Calculated properties

| formula | space group | system | theory | remark | result | lab value |
|---|---|---|---|---|---|---|
| MgY3C | No. 221 | - | vdW-DF-cx | - | E_form -0.27 eV/atom | - |
| RbNbSe3 | No. 36 | - | DFT (PBEsol) | without LO-TO splitting | maximum zone-center phonon frequency (no LO-TO splitting) 313 cm⁻¹ | - |
| GaAl3N4 | No. 156 | under uniaxial strain of +0.75% in the [0001] direction | hybrid DFT (HSE06) | - | computed smallest valence-to-conduction band gap at the same k-point 4.642 eV | Al0.75Ga0.25N (alloy, wurtzite, P63mc): band gap = 5.25 eV (film, 300 K, deep-UV photoluminescence) |
| Zr3Ta2AlC2 | No. 156 | - | DFT (PBEsol) | - | E_form -0.51 eV/atom | - |
| Pb4GeS4Se | No. 160 | - | DFT (r2SCAN) | - | electron effective mass m* 0.20 mₑ | - |
| RaMgPH | No. 156 | same cell size and shape as RaMgAsH | WC | - | computed smallest valence-to-conduction band gap at the same k-point 2.136 eV | - |
| Sc4InGeC2 | P-6m2 | - | DFT (PBEsol) | - | E_form -0.65 eV/atom | - |
| Cd5S4Se | R3m | - | B3LYP | - | softest optical mode frequency at q = 0 (negative if unstable) 29.47 cm⁻¹ | - |
| InSbS3 | No. 36 | under uniaxial strain of -1.2% in the [010] direction | r2SCAN+D3(BJ) | - | cell length a 3.792 angstrom; b-axis lattice constant 18.79 angstrom; length of lattice vector c 6.588 angstrom; volumetric mass density 4.708 g/cm³; average nearest-neighbor distance ⟨dNN⟩ 2.583 angstrom; shortest S–neighbor distance in the first coordination shell 2.546 angstrom | - |
| La6Ge2SeS3 | C2 | - | DFT-LDA | doubtful: it includes the strain energy of another functional's geometry | energy relative to the composition-weighted average of La3GeSe2 and La3GeS2 in their Immm forms 2.769 meV atom⁻¹ | - |
| TiAu2 | I4/mmm | +2.4% uniaxial strain along [100] | hybrid DFT (HSE06) | - | computed band gap Eg 0.00 eV | - |
| Mg3BeSeTe3 | No. 25 | - | r2SCAN-L | doubtful | harmonic mean of the directional hole effective masses 0.572 mₑ | - |